When NaHCl2 in Pnnm (+1.5% uniaxial strain along [010]) is calculated with GGA-PBEsol, the hole effective mass (harmonic mean over directions) is 1.329 m_0, the total energy per atom referenced to zero strain is 0.241 meV atom⁻¹ and the uniaxial stress (+ tensile, − compressive) is 0.293 GPa.
When In2CaSiO6 in Cc, no. 9 is calculated with HSE, the V/N is 13.2 Å^3/atom.
We ran PET-OMat-S (machine-learned potential) on TiW3Zr2C6 in P4mm, no. 99 and found that its V/N is 11.2 Å^3/atom.
We ran PET-OMAD-S (machine-learned potential) on BaCaIn2Bi4 in Imma and found that its lowest Γ-point phonon frequency excluding acoustic modes (imaginary reported as negative) is 13.50 cm-1.
We ran rev-vdW-DF2 on Mn2TaS6 in C2/m, no. 12 (spins alternating (010) planes) and found that its V/N is 17.7 Å^3/atom.
We ran SevenNet-l3i5 (machine-learned potential) on PbInScI6 in P312, no. 149 (remark: without LO-TO splitting) and found that its maximum zone-center phonon frequency (no LO-TO splitting) is 178 cm-1.
When CoW5 in Cmmm, no. 65 is calculated with SevenNet-l3i5 (machine-learned potential), the enthalpy of formation is 0.10 eV per atom.
When PbHgSe2 in Pmc21 is calculated with MN15-L, the hole effective mass (harmonic mean over directions) is 0.586 m_0.
When Sr2GeO2Te2 in C2/m (at 1.5 GPa) is calculated with MGGAC, the average electron effective mass is 1.39 m_0.
When Ni5Si in Cmmm, no. 65 (spins alternating (100) planes) is calculated with r²SCAN, the magnetic moment is 0.00 μ_B/atom.
When strontium yttrium ruthenate (Sr2YRuO6) in C2/m, no. 12 is calculated with WC, the maximum spin magnetic moment on a single atom is 1.502 μ_B. Measurements on Sr2YRuO6 (P21/c) find an ordered moment of 1.96 μB (powder, for Ru, neutron diffraction).
We ran GGA-PBEsol on cubic perovskite potassium metatantalate (-2% biaxial strain in the (110) plane) and found that its computed electronic band gap is 2.06 eV. As measured, unstrained KTaO3 (Pm-3m) has a band gap of 3.4 eV.
We ran GGA-PBEsol on cubic strontium titanium trioxide in Pm-3m, no. 221 (+2.4% biaxial strain in the (111) plane, other dimensions held) and found that its computed electronic band gap is 1.69 eV. In experiments on unstrained SrTiO3 (Pm-3m), the band gap is 3.2 eV (bulk).
When Zn4MgO5 in Immm, no. 71 is calculated with GGA-PBEsol, the enthalpy of formation is -1.64 eV per atom.
We ran GGA-PBEsol on Al2Rh3Mn in P4/mmm, no. 123 (remark: not the ground state) and found that its V/N is 13.3 Å^3/atom.
We ran r²SCAN on Nb2FeBa3O9 in P-3m1, no. 164 and found that its magnetic moment is 0.27 μ_B/atom.